Zr4Fe2Pt2SbAs3 in C2 by B3PW91 -> calculated energy gap 2.0 eV
TiAu4 in I4/m, +0.5% [100] uniaxial strain by r2SCAN -> calculated energy gap 0.0 eV
Na2La2SbCl5 in I4/mmm by revPBE0 -> calculated energy gap 1.2 eV
alpha-USrO4 by DD-RSH-CAM -> calculated energy gap 4.7 eV
titanite-type CaGe2O5 in C2/c, ε_biax = -2.4% in the (100) plane by HSE06 -> calculated energy gap 5.1 eV
SrSiF in R-3m by HSE06 -> calculated energy gap 0.9 eV
Sn3GeS4 in P2/c, at the lattice parameters of Sn3GeSe4 by HSE06 -> calculated energy gap 0.4 eV; vs observed: Ge0.25Sn0.75S (Pnma): band gap = 1.27 eV (nanostructure, diffuse reflectance)
Pt2Ni3Al5 in C2/m, +1.5% biaxial strain in the (001) plane by HSE06 -> calculated energy gap 0.0 eV
La3In2Ga in P-3m1, ε_biax = +1.6% in the (11-20) plane by mBEEF -> calculated energy gap 0.0 eV
Ag7Zn3 in C2/m by HSE06 -> calculated energy gap 0.0 eV
okayamalite (Ca2B2SiO7), +1% [100] uniaxial strain by LDA -> calculated energy gap 5.7 eV
Sr3CdO4 in Pm-3m by evGW@r²SCAN -> calculated energy gap 2.2 eV
In7AlN4P4 in P3m1 by r2SCAN -> calculated energy gap 0.0 eV
thiourea phase V (CH4N2S), P = 6 GPa by DD-r²SCANH -> calculated energy gap 5.2 eV
Au3Cu7 in C2/m, +1.2% [100] uniaxial strain by r2SCAN -> calculated energy gap 0.0 eV
PbSiP2 in P3m1, -3% biaxial strain in the (0001) plane by rev-vdW-DF2 -> calculated energy gap 0.0 eV
LiTaO3 in Cmcm by rVV10 -> calculated energy gap 3.5 eV; vs observed: LiTaO3 (R3c): band gap = 4.71 eV (UV absorption edge)
C14H8Se2 in P2_1/c, ε_biax = +1% in the (100) plane by B3PW91 -> calculated energy gap 3.6 eV
NiCu6Al7 in P2/m by HSE06 -> calculated energy gap 0.0 eV
Sn2Pb3Si3 in Amm2, ε_biax = -0.75% in the (001) plane by r2SCAN -> calculated energy gap 0.0 eV
MoAs2 in C2/m by HSE06 -> calculated energy gap 0.0 eV; vs observed: band gap = 0 eV (a metal, no gap)
SrPtGa6 in P4/mmm by MS-PBEl -> calculated energy gap 0.0 eV
Sc6TeO12 in R-3, at 4 GPa by evGW@r²SCAN -> calculated energy gap 6.9 eV
MgCd2Te3 in Cc by vdW-DF-C09 -> calculated energy gap 1.2 eV
Au2ZnGeS2Se2 in Fmm2 by PBEsol -> calculated energy gap 0.0 eV
GeClBr in C2/m by GLLB-SC -> calculated energy gap 4.1 eV
Rb2ReF6 in P-3m1, at the lattice parameters of K2ReF6 by AM05 -> calculated energy gap 1.4 eV
Ga2AlP2As in Pmm2 by AM05 -> calculated energy gap 1.3 eV
Ta2NbSiC4 in P3m1 by PBEsol -> calculated energy gap 0.0 eV
Ag5PdAl9 in R3, (10-10) biaxial strain, ε∥ = +3.6%, ε⊥ = 0 by HSE06 -> calculated energy gap 0.0 eV
TaAu in Cmme by HSE06 -> calculated energy gap 0.0 eV
PdCo3SiGe3 in Cm, -2.4% biaxial strain in the (100) plane by HISS -> calculated energy gap 0.0 eV